Calculated properties

In<sub>2</sub>Al<sub>4</sub>NP<sub>5</sub> (Cm), +0.75% uniaxial strain along [100]
functional: PET-OMat-S (machine-learned potential)
strain energy E<sub>s</sub>: 0.387 meV/atom
uniaxial normal stress (compression negative): 0.829 GPa

Cu2O (Pn-3m), +0.75% biaxial strain in the (001) plane
functional: PET-OMat-S (machine-learned potential)
lowest zone-center optical phonon frequency (negative if imaginary): 33.86 cm-1

ScFeO<sub>3</sub> (R3c)
functional: GGA-PBEsol
ΔH<sub>f</sub>: -2.40 eV/atom

CuAu-type In<sub>0.5</sub>Ga<sub>0.5</sub>P, -1.5% biaxial strain in the (001) plane
functional: GFN1-xTB (tight binding)
strain energy E<sub>s</sub>: 3.334 meV/atom
⟨σ<sub>∥</sub>⟩ (tension positive): -1.504 GPa

InAlO<sub>3</sub> (P6<sub>3</sub>/mmc), at 3 GPa
functional: GGA-PBEsol
static dielectric constant: 10.0

hafnium germanate (I-4m2)
functional: GGA-PBE
CBM effective mass: 0.51 m_e

elemental phosphorus (Cmce)
functional: PBEsol+D3(BJ)
density of states within about 0.2 eV of the Fermi energy: 0.052 states/eV per atom

Ge3Si (P-6m2), -1% uniaxial strain along [0001]
functional: PET-OMAD-S (machine-learned potential)
remark: without LO-TO splitting
maximum zone-center phonon frequency (no LO-TO splitting): 450 cm-1

Mg2SnBr6, sheet, -3% biaxial strain in its plane
functional: DFT-LDA
calculated VBM–CBM gap: 2.72 eV

nickelous oxide (R-3m), -1.2% uniaxial strain along [0001]
functional: rigid-ion Morse (force field)
volume: 9.1 Å³/atom
experiment: unstrained NiO (Fm-3m): volume = 9.11 Å³/atom (diffraction)

NbTa<sub>2</sub>Si<sub>6</sub> (C2/m)
functional: GGA-PBE
density: 7.782 g cm⁻³
⟨d<sub>NN</sub>⟩: 2.686 angstrom
unit-cell parameter a: 8.857 angstrom
b-axis length: 3.289 angstrom
c: 9.832 angstrom
β (conventional cell): 111.7 °

ThB<sub>2</sub>C (R-3m)
functional: r2SCAN meta-GGA
ΔH<sub>f</sub>: -0.62 eV/atom

Pb<sub>3</sub>SnO (Pm-3m), on the lattice of Ca3SnO
functional: r2SCAN+rVV10
remark: doubtful
density of states within about 0.2 eV of the Fermi energy: 0.243 states/eV per atom

Mg2GeZnO4 (P4mm)
functional: GGA-PBEsol
ΔH<sub>f</sub>: -1.86 eV/atom

HfSTe, two-dimensional crystal
functional: revPBE
remark: doubtful: it includes the strain energy of another functional's geometry
ΔH<sub>f</sub>: -1.03 eV/atom

Mg5ZnS6 (R3)
functional: GGA-PBE
density: 2.321 g cm⁻³
⟨d<sub>NN</sub>⟩: 2.421 angstrom
unit-cell parameter a: 6.961 angstrom
c: 19.40 angstrom
⟨d<sub>NN</sub>⟩ (S site, 4-fold coordination): 2.450 angstrom

K<sub>4</sub>PbI<sub>6</sub> (Pbam), +3% uniaxial strain along [001]
functional: DFT-LDA
volume: 38.1 Å³/atom

ordered W<sub>0.5</sub>Mo<sub>0.5</sub>O<sub>3</sub> (P4mm), +1.6% uniaxial strain along [100]
functional: HSEsol
calculated VBM–CBM gap: 1.12 eV

Ga<sub>2</sub>AlN<sub>3</sub> (Cm), +4.5% biaxial strain in the (100) plane
functional: GGA-PBEsol
volume: 11.7 Å³/atom

Pb<sub>2</sub>ZrNbO<sub>6</sub> (P4mm), -1.2% biaxial strain in the (001) plane
functional: r2SCAN meta-GGA
volume: 14.1 Å³/atom

rhombohedral lanthanum aluminium oxide (R-3c), +1.6% biaxial strain in the (0001) plane
functional: optB88-vdW
remark: doubtful
m<sub>h</sub>* (harmonic average over directions): 1.116 m_e

Fe<sub>7</sub>Co (Im-3m), -3% uniaxial strain along [110]
functional: MEAM (force field)
strain energy E<sub>s</sub>: 7.048 meV/atom
uniaxial normal stress (compression negative): -6.112 GPa

Hg3Ni3B4O12 (R3)
functional: PBE+U
unit-cell parameter a: 8.524 angstrom
c: 13.13 angstrom

Mn<sub>5</sub>Si<sub>3</sub> (P6<sub>3</sub>/mcm), +1% uniaxial strain along [11-20]
functional: MACE-MPA-0 (machine-learned potential)
volume: 11.8 Å³/atom
experiment: unstrained Mn5Si3 (P63/mcm): volume = 12.44 Å³/atom (diffraction)